First-principles data

With QSGW, we obtain for chalcopyrite cadmium germanium diarsenide (r2SCAN+rVV10 optimized structure) a theoretical least direct gap of 0.66 eV. Experiment gives it a band gap of 0.57 eV.
Calculations on ferroelectric LiTaO3 (space group R3c) with PBE0 yield a theoretical least direct gap of 6.21 eV. In experiments on it, the smallest direct gap is 4.9 eV (298 K).
Calculations on ZrGeTe$_4$ (space group Cmc2$_1$) with optB88-vdW yield a theoretical least direct gap of 0.35 eV.
With r²SCAN0, we obtain for orthorhombic arsenic anhydride a theoretical least direct gap of 5.25 eV.
Calculations on Fe$_2$Ge$_3$ (space group P$\bar{4}$c2) with r²SCANh yield a theoretical least direct gap of 0.54 eV.
With HSE06, we obtain for Ga2SnGeS6 (space group Fdd2) a theoretical least direct gap of 2.11 eV.
Calculations on alpha-divanadium pentoxide (r2SCAN+rVV10 optimized structure) with HSE06 with spin-orbit coupling yield a theoretical least direct gap of 3.63 eV. Experimentally, it has a smallest direct gap of 2.3 eV (powder, diffuse reflectance).
Calculations on trigonal lithium metaniobate with MS2 yield a theoretical least direct gap of 3.93 eV. Experimentally, it has a smallest direct gap of 4.3 eV (single crystal, 298 K, direct transition).
Calculations on trilithium nitride (Li$_3$N) (space group P6/mmm) (at the r2SCAN geometry) with DD-r²SCANH yield a theoretical least direct gap of 2.83 eV.
With DD-r²SCANH with spin-orbit coupling, we obtain for NaAsS$_2$ (space group P2$_1$/c) (at the r2SCAN geometry) a theoretical least direct gap of 2.49 eV. Measurements on it find a band gap of 2.23 eV.
With r2SCAN, we obtain for dithulium trisulfide (Tm$_2$S$_3$) (space group Ia$\bar{3}$) (remark: 4f levels left out) a theoretical least direct gap of 2.64 eV.
With HSEsol, we obtain for Cs$_2$Hg$_6$S$_7$ (space group P4$_2$nm) a theoretical least direct gap of 1.41 eV. Experimentally, it has a band gap of 1.61 eV.
Calculations on Ba2HgS5 (space group Pnma) (on the r2SCAN+rVV10 structure) with G₀W₀@PBE yield a theoretical least direct gap of 3.03 eV.
Calculations on lanthanum oxysulphate (La$_2$O$_2$(SO$_4$)) (space group C2/c) with HSE06+D3 yield a theoretical least direct gap of 7.08 eV. In experiments on it, the band gap is 5.3 eV (monoclinic).
With r²SCAN0, we obtain for fergusonite LaNbO4 (space group C2/c) a theoretical least direct gap of 6.61 eV. Experiment gives it a band gap of 4.35 eV (monoclinic fergusonite, powder, UV-vis diffuse reflectance).
Calculations on fluorite europous fluoride with r2SCAN yield a theoretical least direct gap of 0.15 eV.
Calculations on bismuth tellurium chloride (BiTeCl) (space group P6$_3$mc) with PBE yield a theoretical least direct gap of 1.61 eV. In the lab, it shows a band gap of 0.7 eV (polar hexagonal layered, optical spectroscopy).
With r²SCAN+rVV10, we obtain for claudetite (arsenious oxide) a theoretical least direct gap of 4.36 eV. In experiments on As2O3 (P21/c), the band gap is 4.0 eV (monoclinic).
With HSEsol, we obtain for olivine-type lithium nickel phosphate a theoretical least direct gap of 5.50 eV. In experiments on it, the optical gap is 5.1 eV (powder, main absorption edge in diffuse reflectance).
Calculations on spinel CdCr2O4 (space group Fd-3m) with MS2 yield a theoretical least direct gap of 2.22 eV.
Calculations on marcasite-type iron diselenide with HSE06 yield a theoretical least direct gap of 2.51 eV.
With r²SCANh, we obtain for beta-sodium tetrahydridoborate (space group P4$_2$/nmc) a theoretical least direct gap of 7.62 eV.
Calculations on CsGdCdSe$_3$ (space group Cmcm) with r2SCAN yield a theoretical least direct gap of 2.33 eV. As measured, CsGdCdSe3 (Cmcm) has a band gap of 2.54 eV (single crystal, (001) face).
Calculations on platinum diarsenide (PtAs$_2$) (space group Pa$\bar{3}$) with OFR2 yield a theoretical least direct gap of 1.03 eV.